Calculated properties

We ran PBEsol on Ni2Co3Y [P6/mmm] and found that its E_form is -0.2 eV per atom.
We ran r2SCAN+U on CrO2 (chromium dioxide) [C2/m] and found that its V/N is 10 A^3/atom. When CrO2 (P42/mnm) is measured, the volume is 9.50 Å³/atom (diffraction).
When AlCuMn2Ti2 [C2/m] is calculated with r2SCAN, the V/N is 15 A^3/atom.
We ran HSE06 on β-tin Ge [I41/amd] and found that its E_form is 0.3 eV per atom.
When TaLaBa2O6 [C2/m] is calculated with r2SCANh, the magnetic moment is 0.0 Bohr magnetons per atom.
We ran PBE on HoPdBi [F-43m] and found that its calculated density is 10.58 g/cm3, its energy relative to the most stable decomposition products is -145 meV atom⁻¹ and its density of states at the Fermi level is 0.019 per eV per atom.
When Lu3SeSF5 [P63mc] is calculated with HSE06, the calculated Eg is 3.2 eV.
We ran HSEsol on Ga2SrGeSe6 [P1] and found that its V/N is 26 A^3/atom.
We ran DD-r2SCANH with spin-orbit coupling on Bi2SeSF2 [P4/nmm] and found that its calculated Eg is 1.4 eV.
When Mo3WSe4I4 [R3m] is calculated with optB86b-vdW, the calculated Eg is 0.9 eV.
When α-chromia is calculated with r2SCAN, the calculated density is 5.24 g/cm3, the energy relative to the most stable decomposition products is -129 meV atom⁻¹ and the cohesive energy is 5.53 eV per atom. Experiment gives it a density of 5.21 g/cm³ (eskolaite, 298 K) and a cohesive energy of 5.56 eV per atom.
We ran r2SCAN+rVV10 on ZnRbSb [P63/mmc] and found that its calculated density is 4.59 g/cm3 and its cohesive energy is 2.26 eV per atom.
When GaLiRb2F6 [Fm-3m] is calculated with PBE, the V/N is 14 A^3/atom. In experiments on GaLiRb2F6 (R-3m), the volume is 14.17 Å³/atom (diffraction).
When Os4CaNaP4 [P4/mmm] is calculated with r2SCAN+rVV10, the calculated density is 9.94 g/cm3, the energy relative to the most stable decomposition products is 25 meV atom⁻¹, the cohesive energy is 5.75 eV per atom and the density of states at the Fermi level is 0.41 per eV per atom.
We ran r2SCAN on Cu(OH)F (copper hydroxyfluoride) [Cc] and found that its calculated Eg is 0.8 eV.
When MgH2 (magnesium hydride) [Pmmm] is calculated with r2SCAN, the magnetic moment is 0.0 Bohr magnetons per atom.